DFT results

Crystal	Space group	System	Method	Remark	Result	expt.
In2GaSb3	P3m1	neutral Sb vacancy (site 3 of 6), 36-atom cell, from the pure elements	PET-OMAD-S (machine-learned potential)	-	energy of formation 2.46 eV	-
K₂NaAu₃C₆	C2/m	-	DFT (PBEsol)	-	B0 41 GPa	-
ScBiTe₃	-	neutral scandium on the bismuth site in a sheet, 35-atom host supercell	HSE06 hybrid DFT	-	vertical height h between the lowest and highest atoms 7.170 Å; average outward relaxation of the first-neighbor shell around the defect -0.179 Å; largest host-atom relaxation distance 0.290 Å	-
Sc₂S₃ (010)	Fddd	5.1 Å thick film	vdW-DF3-opt1	-	calculated VBM–CBM gap 1.70 eV	bulk Sc2S3 (Fddd): band gap 2.53 eV (powder, diffuse reflection spectroscopy)
MgCd₄S₃Se₂	R3m	-	r2SCAN meta-GGA	-	E_f -0.95 eV/atom	-
Ti₃Nb₂Al₂ (101̄1)	R3̄m	7.6 Å thick film	r²SCAN+rVV10	doubtful: it includes the strain energy of another functional's geometry	γ_surf 2.54 J/m^2	-
NbSi₂	P3₁12	neutral nitrogen interstitial defect, 27-atom host supercell	DFT (PBEsol)	-	density of states within about 0.4 eV of the Fermi energy 0.302 states/eV per atom	-
BaCu₂Al₃	Cmcm	neutral copper vacancy, 24-atom host supercell, chemical potentials taken from the elemental phases	PET-OMat-S (machine-learned potential)	-	energy of formation 1.37 eV	-
NbRu₃Ni₂Al₄	Amm2	neutral aluminum vacancy (next to 6 Al, 2 Ni and 6 Ru), 40-atom host supercell, chemical potentials taken from the elemental phases	HSE06 hybrid DFT	doubtful: it includes the strain energy of another functional's geometry	energy of formation 3.70 eV	-
SnS₂ (110)	I4̄2d	6.1 Å thick film	HSE06 hybrid DFT	-	ionization energy 7.17 eV	SnS2 (P-3m1): ionisation energy 6.44 eV (single crystal, 300 K, slight surface contamination, possible band bending, XPS)
GeBiTe₃	P3̄1m	-	r²SCAN+D3(BJ)	-	elastic tensor component C33 24.93 GPa; elastic tensor component C44 9.22 GPa; polycrystalline Poisson's ratio ν (Hill average) 0.269	-
Mg₂RhAu (110)	P4/mmm	11.4 Å thick film	MS-B86bl	-	density of states within about 0.2 eV of the Fermi energy 0.366 states/eV per atom	-
Sr₂LuBiO₆	C2/m	-	r2SCAN meta-GGA	-	calculated max. energy gap near EF 2.398 eV; calculated energy of the lowest unoccupied state relative to the highest occupied state 2.398 eV	-
TiTa2NbMo4	R-3m	(11-20) surface, 4.5 Å film	HSE06 hybrid DFT	-	density of states within about 0.2 eV of the Fermi energy 0.981 states/eV per atom	-
HfTiNi2Ge4	P4mm	neutral Ni-on-Hf antisite, 32-atom cell	r2SCAN meta-GGA	-	density of states within about 0.4 eV of the Fermi energy 0.596 states/eV per atom	-
Sc₂Ni₃Zn	P6₃/mmc	titanium replacing scandium, substituted fraction x = 1/12	HSE12s	-	density of states within about 0.4 eV of the Fermi energy 0.499 states/eV per atom	-
La₃Co	Pnma	-	HSE06 hybrid DFT	-	density of states within about 0.4 eV of the Fermi energy 0.840 states/eV per atom	-
CaPtAs	Pmc2₁	barium replacing calcium (next to 4 As and 6 Pt), substituted fraction x = 1/8	WC	doubtful: it includes the strain energy of another functional's geometry	ΔE_sub 0.45 eV	-
Zn₂SiO₄	I4̄2d	rhodium replacing silicon, substituted fraction x = 1/6	HSE06 hybrid DFT	doubtful: it includes the strain energy of another functional's geometry	ΔE_sub 9.42 eV	-
MgPbSe₂ (100)	C2/m	10.1 Å thick film	MS1	doubtful: it includes the strain energy of another functional's geometry	γ_surf 0.64 J/m^2	-
cubic perovskite CsYbBr₃	-	-	HSE06 hybrid DFT	-	lattice constant a 5.789 Å	-
VSn₃SSe₇	Pm	ultrathin sheet, 1-layer	r²SCAN+D3(BJ)	-	E_f -0.44 eV/atom	-
CuHgO2	C2/m	(010) surface, 9.0 Å film	DFT (PBEsol)	-	ionization energy 4.79 eV	-
SbSe2	P-3m1	-	HISS	-	density of states within about 0.2 eV of the Fermi energy 0.449 states/eV per atom; average vF 5.569 10⁵ m/s	-
Mg₂HgZn₃Te₆	P3m1	neutral tellurium vacancy (site 3 of 6), 36-atom host supercell	DFT (PBEsol)	-	calculated max. energy gap near EF 1.305 eV; calculated energy of the lowest unoccupied state relative to the highest occupied state 1.305 eV	-
LiNb₃O₈	P2₁/m	cadmium replacing lithium, substituted fraction x = 1/4	DFT-LDA	doubtful: it includes the strain energy of another functional's geometry	ΔE_sub 3.22 eV	-
YFe₂GeP (100)	I4mm	3.9 Å thick film	HSE06 hybrid DFT	-	net magnetization 0.99 Bohr magnetons per atom	-
In₄P₂AsSb	I4̄2m	sulfur replacing arsenic, substituted fraction x = 1/4	HSE06 hybrid DFT	doubtful: it includes the strain energy of another functional's geometry	ΔE_sub 0.38 eV	-
SrPd₄Si	Pmma	neutral strontium vacancy, 24-atom host supercell	HSE03	-	density of states within about 0.4 eV of the Fermi energy 0.311 states/eV per atom	-
Cd₂MgZnSTe₃	Cm	-	DFT (PBEsol)	-	calculated VBM–CBM gap 0.52 eV	-
In8As5Sb3	Pm	Ti substituting for In (site 8 of 8), 1 in 16	r2SCAN meta-GGA	-	lattice constant a 6.258 Å; b-axis length 4.433 Å; unit-cell parameter c 17.70 Å; average distance from the dopant site to its 4 nearest neighbors 2.598 Å; atomic volume change ΔΩ/Ω0 -0.743 %	-
YPdAu4	R3m	-	HSEsol	-	density of states within about 0.4 eV of the Fermi energy 0.365 states/eV per atom	-